Calculated properties

r2SCAN+rVV10 predicts that Be4MgSe4Te (P2_1) has a volume of 19.7 Å³ per atom. r²SCAN predicts that Cd2Cu4MnTi6 (I4/mmm) has a volume of 15.2 Å³ per atom. r²SCAN predicts that ordered InAs0.6P0.4 (Cmc2_1) has a volume of 27.3 Å³ per atom. r2SCANh gives Mg3V2O5 (C2/m) a volume of 9.5 Å³ per atom. r2SCANh predicts that calcite-type InBO3 (R-3c) has a volume of 10.4 Å³ per atom. In the lab, InBO3 (R-3c) shows a volume of 10.36 Å³/atom (296 K, diffraction). r²SCAN gives AlFe4Mn (Pmma) a volume of 12.3 Å³ per atom. r2SCAN+rVV10 predicts that As4GaK4LiMg2 (I-42m) has a volume of 25.4 Å³ per atom. r2SCAN+rVV10 predicts that BiOTh (P4/nmm) has a volume of 22.2 Å³ per atom. r²SCAN gives In2Ti5O12 (C2/m) a volume of 12.7 Å³ per atom. r2SCAN+rVV10 predicts that GeSi11C12 (P3m1) has a volume of 10.4 Å³ per atom. r²SCAN gives Ag7Cr4O16 (R-3m) a volume of 13.2 Å³ per atom. r²SCAN gives ordered Hf0.25Zr0.75O2 (P-42m) a volume of 11.2 Å³ per atom. r²SCAN gives CsN12Si6Ta3 (P-62m) a volume of 13.1 Å³ per atom. r²SCAN predicts that Ca3Li4N6Si2 (C2/c) has a volume of 11.1 Å³ per atom. HSE predicts that Mg3N2O6Sn3 (R-3m) has a volume of 12.1 Å³ per atom. r2SCANh predicts that Li4Mo7O32OsPr4 (P1) has a volume of 12.8 Å³ per atom. r²SCAN gives Hf2LuN5Zr (Cm) a volume of 14.2 Å³ per atom. r²SCAN gives Fe2IrRu (Fm-3m) a volume of 13.2 Å³ per atom. r2SCAN+rVV10 predicts that In2ScSe6Tl3 (P-3m1) has a volume of 26.3 Å³ per atom. r²SCAN predicts that KP4Pa2Sc (R-3m) has a volume of 23.9 Å³ per atom. HSEsol predicts that CdZnSn2O6 (P-1) has a volume of 12.3 Å³ per atom. r²SCAN predicts that C7Sc4Zr4 (I4/mmm) has a volume of 13.8 Å³ per atom. r²SCAN gives Mg3Ni4O24ScTi8 (R-3) a volume of 10.2 Å³ per atom. r²SCAN predicts that Al4CaO12Sr6Te (P4/mmm) has a volume of 14.0 Å³ per atom.